Calculated properties

Within r²SCAN, cesium lanthanum yttrium oxide (Cs<sub>2</sub>LaYO<sub>4</sub>) (P2/m) is found to have a theoretical E<sub>g</sub>^dir of 2.703 eV.
Within r²SCAN+D3(BJ), C7H5P (Pc) (-0.5% uniaxial strain along [010]) is found to have a theoretical E<sub>g</sub>^dir of 3.386 eV.
SrCd2Br6 (C2/m) was studied in GLLB-SC, where its theoretical E<sub>g</sub>^dir equals 4.624 eV.
sodium rhodium sulfide (NaRhS<sub>2</sub>) (P-3m1) was studied in HSE06, where its theoretical E<sub>g</sub>^dir equals 2.316 eV, its m<sub>h</sub>* (harmonic average over directions) equals 1.541 m₀, its arithmetic mean of the Voigt and Reuss shear moduli equals 40.98 GPa, its E<sub>VRH</sub> equals 104.2 GPa, its stiffness matrix element C11 equals 165.7 GPa and its stiffness matrix element C12 equals 56.25 GPa.
ordered CdSe<sub>0.2</sub>Te<sub>0.8</sub> (I-4m2) was studied in r²SCAN, where its theoretical E<sub>g</sub>^dir equals 1.045 eV. In the lab, CdSe0.2Te0.8 (alloy, F-43m) shows a band gap of 1.43 eV (photoluminescence).
TlAgGeF<sub>6</sub> (F-43m) was studied in LDA, where its theoretical E<sub>g</sub>^dir equals 2.700 eV.
Within r²SCAN, BZO (BaZrO<sub>3</sub>) (I4/mcm) is found to have a theoretical E<sub>g</sub>^dir of 3.729 eV. Experimentally, BaZrO3 (cubic perovskite, Pm-3m) has a smallest direct gap of 4.86 eV (UV-visible transmittance).
C<sub>10</sub>H<sub>6</sub>Cl<sub>2</sub>N<sub>4</sub> (P-1) was studied in BEEF-vdW, where its theoretical E<sub>g</sub>^dir equals 1.839 eV.
Within GLLB-SC, Ti3WN6 (Cmc21) is found to have a theoretical E<sub>g</sub>^dir of 2.178 eV.
sodium silver thallium fluoride (Na<sub>2</sub>AgTlF<sub>6</sub>) (R3) was studied in LDA, where its theoretical E<sub>g</sub>^dir equals 1.014 eV.
B8 magnesium telluride (-0.5% [1-100] uniaxial strain) was studied in HLE17, where its theoretical E<sub>g</sub>^dir equals 2.547 eV. As measured, unstrained MgTe (F-43m) has a band gap of 3.6 eV.
Sc4C3 (I-43d) (+1.5% biaxial strain in the (001) plane, other dimensions held) was studied in MS2, where its theoretical E<sub>g</sub>^dir equals 0.639 eV.
Within HSE06, mercuric sulfide (HgS) (R3m) is found to have a theoretical E<sub>g</sub>^dir of 0.440 eV. In the lab, HgS (P3121) shows a band gap of 2.0 eV (red form).
Within M06-SX, AlIn<sub>3</sub>P<sub>2</sub>Sb<sub>2</sub> (Cm) is found to have a theoretical E<sub>g</sub>^dir of 0.850 eV.
Within HSEsol, HfPtSe4 (C2/m) is found to have a theoretical E<sub>g</sub>^dir of 1.116 eV.
Within DD-RSH-CAM, carbon dioxide (CO<sub>2</sub>) (P4<sub>2</sub>/mnm) is found to have a theoretical E<sub>g</sub>^dir of 12.83 eV.
Within CAM-B3LYP, lithium bismuth tantalum oxide (LiBi<sub>4</sub>Ta<sub>3</sub>O<sub>14</sub>) (C2/c) is found to have a theoretical E<sub>g</sub>^dir of 7.407 eV. As measured, it has a band gap of 3.5 eV (UV-visible spectra).
Within PBEsol, lead cadmium sulfide (Pb<sub>4</sub>CdS<sub>5</sub>) (I4/mmm) is found to have a theoretical E<sub>g</sub>^dir of 0.568 eV.
Within SCAN0, AgRaSF (P4/nmm) is found to have a theoretical E<sub>g</sub>^dir of 3.255 eV.
CaLiSeF (P4/nmm) (on the lattice of SrLiSeF) was studied in PBEsol, where its theoretical E<sub>g</sub>^dir equals 2.860 eV.
NbTaSrBa<sub>3</sub>O<sub>9</sub> (P3m1) (+2% equibiaxial strain in (0001)) was studied in HSE06, where its theoretical E<sub>g</sub>^dir equals 4.610 eV, its strain energy equals 6.721 meV per atom and its average in-plane stress (σ<sub>xx</sub> + σ<sub>yy</sub>)/2 (tensile > 0) equals 3.688 GPa.
Sb<sub>2</sub>SnTeSe<sub>4</sub> (P1) was studied in r²SCAN, where its theoretical E<sub>g</sub>^dir equals 1.447 eV.
Within PBEsol+D3, arsenic(II) sulfide (AsS) (C2/c) is found to have a theoretical E<sub>g</sub>^dir of 1.675 eV.
Within RS-DDH, double perovskite tricalcium tungstate is found to have a theoretical E<sub>g</sub>^dir of 5.540 eV.
Within HSE06+D3(BJ), ordered AlBr<sub>1.5</sub>I<sub>1.5</sub> (P-6) (at a pressure of 3 GPa) is found to have a theoretical E<sub>g</sub>^dir of 3.334 eV.
Within HSE12, SrHOBr (P6<sub>3</sub>mc) is found to have a theoretical E<sub>g</sub>^dir of 6.163 eV and a m<sub>h</sub>* (harmonic average over directions) of 1.339 m₀.
Ge2SeTe (Pmn21) was studied in rev-vdW-DF2, where its theoretical E<sub>g</sub>^dir equals 0.448 eV.
bcc SF6 (Im-3m) (at 8 GPa) was studied in QSGW, where its theoretical E<sub>g</sub>^dir equals 14.48 eV.
strontium bismuth tin oxide (SrBi<sub>2</sub>SnO<sub>6</sub>) (R3) (-0.8% equibiaxial strain in (10-10)) was studied in HSE06, where its theoretical E<sub>g</sub>^dir equals 4.483 eV, its strain energy equals -14.19 meV per atom and its average in-plane stress (σ<sub>xx</sub> + σ<sub>yy</sub>)/2 (tensile > 0) equals 1.203 GPa.
Within Hartree-Fock, SrB<sub>2</sub>PtO<sub>6</sub> (R-3) (-1.2% equibiaxial strain in (0001)) is found to have a theoretical E<sub>g</sub>^dir of 13.77 eV.
Within PBEsol+D3, N (P-1) (+1.5% uniaxial strain along [010], other dimensions held) is found to have a theoretical E<sub>g</sub>^dir of 6.910 eV. In the lab, N2 (Pa-3) shows an optical gap of 8.5 eV (film, 6 K, VUV absorption).
Within r²SCANh, ZB indium(III) phosphide (+2.25% [001]/[110] shear strain) is found to have a theoretical E<sub>g</sub>^dir of 1.506 eV, a strain energy of 1.975 meV per atom and a shear stress of 1.091 GPa. In the lab, unstrained InP (F-43m) shows a band gap of 1.3 eV (300 K).